First-principles data

compound, space group, case, expt., method, remark, result
Cu2Gd2As3O, "P4/nmm, No. 129", -, -, r2SCAN meta-GGA, -, V/N 17.8 Å^3/atom
monoclinic NiNaO2, -, -, volume 9.98 Å³/atom (diffraction), r2SCANh, -, V/N 9.7 Å^3/atom
SnZrTe4, "Cmc21, No. 36", -, -, HSE06 hybrid DFT, -, computed smallest direct gap 0.56 eV
HfNF, "P21/c, No. 14", "temperature: 300, mass of: Hf, mass: 91.2", -, "Boltzmann equation in the hybrid HSE06, with Hf's mass set to 91.2", -, "⟨κ_l⟩ (300 K, BTE, HSE06, one element assigned a different mass) 4.75 W/(m K); largest principal value of the HSE06 BTE lattice thermal conductivity tensor at room temperature after mass substitution on one element 6.30 W/(m K); lowest directional κ_L at room temperature from the HSE06 phonon Boltzmann transport equation with one element's mass modified 2.83 W/(m K); κ_L,max/κ_L,min at room temperature (HSE06 phonon BTE, mass of one element altered) 2.23; HSE06-BTE mean phonon thermal conductivity κ_ph at room temperature with no isotope disorder and the mass of one element substituted 4.76 W/(m K); average phonon linewidth-to-frequency ratio at room temperature from the HSE06 Boltzmann transport equation with the mass of one element altered 3.62 %"
GaCuTeS, "Cc, No. 9", "gap: own, wavelength: 1000, thickness: 500", -, "r2SCAN with independent particles and HSEsol's gap, at long wavelengths", -, independent-particle refractive index in the long-wavelength limit 2.913; IPA birefringence Δn(0) in the static limit 0.006
Sr2SiSe2S2, "Ama2, No. 40", -, -, r2SCAN+rVV10, -, formation energy from the elements -1.73 eV atom⁻¹
Cu2BaO3, "Cmmm, No. 65", -, -, r2SCAN+U, -, volumetric mass density 5.78 g cm⁻³; decomposition energy ΔE_d (compound minus competing phases) 13 meV atom⁻¹
TaSc4N5, "Immm, No. 71", -, -, r2SCAN meta-GGA, -, formation energy from the elements -2.03 eV atom⁻¹
Ga2CaO4, "Pna21, No. 33", -, "Ga2CaO4 (phase not stated): refractive index 1.778 (at 589 nm, greatest principal value)", "r2SCANh, of the electrons alone, at long wavelengths", -, birefringence 0.041; RI 1.777
Ag2ReCl6, R-3, -, -, HSE06 hybrid DFT, without spin-orbit coupling, "minimum vertical separation between the two lowest conduction bands near the CBM (HSE06, up to 5 eV) 0.10 eV; in-plane averaged m_e* (HSE06) 2.61 m_0"
LiMgPdSn, F-43m, -, -, r2SCAN+rVV10, -, K_0 86 GPa
ScZrN2, R-3m, spin-orbit: if heavy, -, r2SCAN with the coupling to phonons, -, "electronic heat capacity coefficient calculated with r2SCAN, after any correction for spin-orbit interaction 3.53 mJ/(mol K²)"